Calculated properties

ZnPbS2 [P4mm], at 4 GPa
functional: LDA (VWN)
remark: doubtful
DOS within ~0.2 eV of E$_F$: 0.155 states/eV per atom

WMoSe$_2$Te$_2$ [P-6m2]
functional: DFT (r2SCAN)
computed VBM–CBM gap: 0.82 eV

SiO$_2$ [Pna2$_1$]
functional: DFT-PBEsol
V/N: 15.1 Å3/atom
experiment: SiO2 (P3221): volume 12.56 Å³/atom (diffraction)

Li$_3$As [P6/mmm]
functional: DFT-PBE
remark: doubtful
static ε$_r$: 8.1

SnGe$_6$SeTe$_6$ [Cm], +4.5% [100] uniaxial strain, lateral dimensions fixed
functional: DFT-PBE
average nearest-neighbor distance ⟨d$_{NN}$⟩: 2.815 Å
minimum first-shell distance around Te: 2.831 Å
longest Te–X distance (X = first-shell neighbor): 3.495 Å

Zn$_2$SSe [Cm]
functional: PET-OMat-S (machine-learned potential)
compression modulus: 62 GPa

YScInN$_3$ [P3m1], applied [11-20]–[1-100] shear of +1.5%
functional: DFT-PBE
remark: without LO-TO splitting
top zone-centre optical mode: 573 cm-1

Ca$_3$NiO$_4$F [I4/mcm]
functional: PBE+U
lattice parameter along the a axis: 6.415 Å
c lattice constant: 11.07 Å

MnRh [Pm-3m], -1% biaxial strain in the (001) plane
functional: DFT-PBEsol
ρ: 9.910 g/cm³
average nearest-neighbor distance ⟨d$_{NN}$⟩: 2.581 Å
minimum first-shell distance around Rh: 2.581 Å
longest Rh–X distance (X = first-shell neighbor): 2.581 Å
lattice strain Δd/d$_0$ of the (001) planes: 1.201 %

Zn$_3$Pt$_3$Si$_2$ [Pmmm], at 8 gigapascals
functional: DFT-PBEsol
lattice parameter along the a axis: 3.937 Å
b: 3.856 Å
c lattice constant: 7.026 Å
ρ: 13.04 g/cm³
average nearest-neighbor distance ⟨d$_{NN}$⟩: 2.594 Å
mean distance d$_{avg}$ of the 12 nearest atoms from the Pt site: 2.667 Å

Mg$_2$YTaO$_6$ [P4/mmm]
functional: SevenNet-l3i5 (machine-learned potential)
remark: without LO-TO splitting
top zone-centre optical mode: 804 cm-1

SnSi$_3$ [P3m1], +3.6% [1-100] uniaxial strain, lateral dimensions fixed
functional: GFN1-xTB (tight binding)
remark: without LO-TO splitting
top zone-centre optical mode: 429 cm-1